Cd2ZnS3 (C2) | Stillinger-Weber (force field) | ω_max(Γ) of the simulation cell: 444.1 1/cm
GeSSe, sheet | LDA (remark: doubtful) | work function Φ: 5.7 eV
orthorhombic LiHS (#26) | PBEsol | calculated max. energy gap near E_F: 3.269 eV | calculated gap between the highest occupied and lowest unoccupied levels: 3.269 eV
Ge (P43212) | r2SCAN | cell length a: 5.948 angstrom | c: 7.101 angstrom | calculated density: 5.761 g cm⁻³ | mean distance to the closest neighbouring atom: 2.484 angstrom | average distance between Ge and its 4 nearest neighbours: 2.495 angstrom; vs expt.: a = 5.927, c = 6.969 Å (simple tetragonal st12 (Ge-III), X-ray diffraction), density 5880 kg/m³ (γ, tP12, metastable, decompressed from high pressure)